Computed values

At the PBE level, Hf1 N1 Ti1 [#31] (under uniaxial strain of -0.8% in the [010] direction) shows an electronic DOS in a window of about ±0.2 eV centered on the Fermi energy of 0.475 states/eV per atom.
At the PBE level, a sheet of Ga2SeTe2 shows a mean NN distance of 2.750 Å, a vertical height h between the lowest and highest atoms of 6.536 Å, a lattice parameter a of 3.885 Å and an average distance from the Ga site to its 6 nearest neighbors of 2.776 Å.
At the MACE-MPA-0 (machine-learned potential) level, SrCdOsO4 [I4mm] shows a cell volume per atom of 14 Å3/atom.
At the PBE0@PBE level, ordered Ge2.5Si0.5N4 [#166] (-2.4% biaxial strain parallel to (0001)) shows a calculated band gap of 4.1 eV.
According to PBE, an ultrathin sheet of S1 Se2 Sn1 Te1 Ti1 has a lattice parameter a of 7.479 Å, a unit-cell parameter b of 7.601 Å, a mean NN distance of 2.572 Å, a vertical height h between the lowest and highest atoms of 3.671 Å, a d_min(Ti–first shell) of 2.321 Å and a distance from Ti to its farthest first-shell neighbor of 2.922 Å.
According to PBE, ordered Ge0.75Si0.25O2 [#5] (under uniaxial strain of +3% in the [100] direction) has a cell volume per atom of 16 Å3/atom.
At the PBEsol level, O6 Sn1 Sr2 Ti1 [#25] shows a cell volume per atom of 13 Å3/atom.
According to PET-OMat-S (machine-learned potential), B1 Ge2 Nb1 [#160] has a formation energy per atom of 0.2 eV/atom.
At the PBEsol level, Hf1 S4 V1 [#11] shows a formation energy per atom of -1.1 eV/atom.
At the PET-OMat-S (machine-learned potential) level, Pd1 Pt1 Si2 [#6] shows an arithmetic mean of the Voigt and Reuss shear moduli of 63.55 GPa, a Young's modulus (Voigt–Reuss–Hill average) of 168.2 GPa, a ν_H of 0.323, a longitudinal sound velocity v_l (polycrystalline) of 4.994 km s⁻¹, an aggregate shear-wave velocity V_S of 2.552 km s⁻¹ and a Debye temperature (elastic) of 343.5 K.
According to AM05, V1 W3 [#65] (+0.8% biaxial strain parallel to (010)) has a cell volume per atom of 15 Å3/atom.
At the Stillinger-Weber (force field) level, Cd2 Hg1 Te3 [#21] (+1% biaxial strain parallel to (001)) shows a cell volume per atom of 34 Å3/atom.
At the PBEsol level, a sheet of TaTe2 shows an E_vac − E_F of 4.5 eV.
At the PBE level, C1 Cr2 Mo2 N3 [#156] (+1% biaxial strain parallel to (10-10)) (remark: doubtful) shows a cell volume per atom of 9 Å3/atom.
At the GW (G₀W₀@PBE) level, Al1 In1 N3 Y1 [#4] shows a calculated band gap of 3.1 eV.
Experimentally, Ag (Fm-3m) has a volume of 17.06 Å³/atom (diffraction). At the PBEsol level, Ag [Fm-3m] shows a cell volume per atom of 17 Å3/atom.
At the PBEsol level, ordered LiBr0.75Cl0.25 [#221] (strained +2.25% in shear between [001] and [110]) shows an orientationally averaged effective hole mass (harmonic average) of 0.898 mₑ, a ΔE vs. the undeformed cell of 0.626 meV per atom and a shear stress σ_s of 0.469 GPa.
According to PBEsol, ScTaInC [P63mc] (-1.6% biaxial strain in the (0001) plane) has an electronic DOS in a window of about ±0.2 eV centered on the Fermi energy of 0.302 states/eV per atom, a ΔE vs. the undeformed cell of 9.350 meV per atom and a mean in-plane stress (negative in compression) of -5.609 GPa.
As measured, SO2 (Aea2) has a refractive index of 1.48 (film, at 670 nm, 85 K, two-angle laser interferometry). At the PBEsol level, SO2 [P41212] shows an average high-frequency dielectric constant of 2.538, a long-wavelength index of refraction (isotropic average) of 1.593 and a signed birefringence (n_ε − n_ω) of 0.084.
According to PET-OMat-S (machine-learned potential), Si2 W1 Zr1 [#47] (external pressure of 6 GPa) has a cell volume per atom of 16 Å3/atom.
According to PBEsol, GaAl2P2As [Imm2] has an arithmetic mean of the Voigt and Reuss shear moduli of 45.26 GPa and a Young's modulus (Voigt–Reuss–Hill average) of 114.5 GPa.
At the PBE level, Al2 La1 Lu1 O6 [#51] (Pmma atomic arrangement with 67% mixed pairs) shows an energy per atom referenced to the Imm2 atomic arrangement of 13.39 meV per atom.
At the LDA level, As1 Ga1 N2 [#156] (at the lattice parameters of InGaN2) shows an electronic DOS in a window of about ±0.2 eV centered on the Fermi energy of 0.155 states/eV per atom and an average Fermi velocity of 5.373 10⁵ m/s.
At the optB88-vdW level, Ni5 Pd2 [#71] (at the lattice parameters of Fe2Ni5) shows a magnetic moment per atom of 0.5 μB/atom.
At the PET-OMAD-S (machine-learned potential) level, C1 Nb1 Si1 Ti1 [#160] shows a cell volume per atom of 13 Å3/atom.
According to PBEsol, B1 Cl1 N2 Na4 [#123] (at the lattice parameters of Ag4BN2Cl) has an electron band mass of 0.61 mₑ.
At the PBE level, ordered InP0.5As0.5 [#115] shows a cell volume per atom of 28 Å3/atom.
At the PET-OMat-S (machine-learned potential) level, As1 B2 In1 Sb2 [#44] (remark: without LO-TO splitting) shows a maximum zone-center phonon frequency (no LO-TO splitting) of 569 cm^-1.
According to PBEsol, Co1 Cu1 [#166] has a density of 9.352 g/cm^3, a mean NN distance of 2.461 Å, a lattice parameter a of 2.461 Å, a unit-cell parameter c of 12.44 Å and a minimum distance from Cu to any other atom of 2.461 Å.
According to PBE+D3(BJ), WMoSe2Te2 [P-6m2] (+2.4% biaxial strain in the (0001) plane) has a cell volume per atom of 23 Å3/atom.
At the RPBE level, TiCu [P-6m2] shows an electronic DOS in a window of about ±0.2 eV centered on the Fermi energy of 1.246 states/eV per atom and an average Fermi velocity of 2.618 10⁵ m/s.
According to PBEsol, SiTi [Fm-3m] (-1% biaxial strain in the (001) plane) has a cell volume per atom of 16 Å3/atom.